Gd-Sn compound GdSn₃ in No. 123, -0.5% uniaxial deformation along [110]
functional: CHGNet 0.3.0 (machine-learned potential)
average volume per atom: 26.3 Å3/atom
experiment: unstrained GdSn3 (Pm-3m): volume = 25.46 Å³/atom (diffraction)

CaLaNi4Ge4 in P4/mmm
functional: HSEsol
average volume per atom: 16.4 Å3/atom